Calculated properties

When an atomically thin sheet of Janus SnSSe [P3m1, No. 156] (layer number N = 1) is calculated with PBE+rVV10L (remark: doubtful), the ionization potential is 6.30 eV.

We ran PBE on the (110) surface plane of tetragonal SnIrO4 [I4_1md, No. 109] (slab thickness = 9.3 Å) and found that its ionization potential is 6.32 eV.

We ran HSE06@PBE on the (100) surface plane of monoclinic ordered Mg0.8Zn0.2S [C2/m, No. 12] (slab thickness = 10.6 Å) and found that its ionization potential is 5.66 eV.

We ran LDA on the (10-10) surface of Ca2NH [P-3m1] (15.0 Å film) and found that its ionization potential is 2.23 eV.

We ran HSE06 on the (001) surface plane of ST12 germanium (5.4 Å slab, dangling bonds saturated with H) and found that its ionization potential is 5.57 eV.

When the (0001) surface plane of trigonal tin dioxide [P3_121, No. 152] (slab thickness = 6.3 Å) is calculated with PBEsol, the ionization potential is 7.79 eV. Experiment gives SnO2 (rutile, P42/mnm) an ionisation energy of 8.5 eV.

We ran rev-vdW-DF2 on a sheet of Mo2S3Se [Pm] (1 layer) (remark: doubtful) and found that its ionization potential is 5.76 eV.

We ran PW91 on the (001) surface plane of α-cristobalite silica [P4_12_12, No. 92] (slab thickness = 12.4 Å) and found that its ionization potential is 7.89 eV. Experiment gives SiO2 (amorphous) an ionisation energy of 9.4 eV.